Calculated properties

formula; space group; case; theory; remark; result; expt.
LaYOs4; F-43m; neutral Y vacancy, 48-atom cell, from the pure elements; r2SCAN; -; E_f 4.16 eV; -
Zr2AuGe2; #127; Sc dopant on a Zr site (Sc_Zr), 1 out of 12; PET-MAD-S 1.6 (machine-learned potential); -; substitution energy -0.34 eV; -
(11-20) strontium titanium oxide surface; #148; thickness t = 8.0 Å; HSE06; -; ionisation energy 6.74 eV; SrTiO3 (cubic perovskite, Pm-3m): ionisation energy 7.5 eV ((001) face, photoelectron spectroscopy)
(11-20) YMnC2 surface; #194; thickness t = 6.7 Å; HISS; doubtful; E_vac − EF 2.42 eV; -